DFT results

- PdZn5 (Amm2): HSE06 hybrid DFT volume 14.5 Å^3/atom
- Cd2ZnSe3 (Cmc21), (110) surface, 4.1 Å film: HSE06 hybrid DFT computed minimum vertical band gap 3.279 eV; vs observed: bulk Cd2ZnSe3 (alloy, P63mc): band gap = 1.99 eV (295 K, photoluminescence)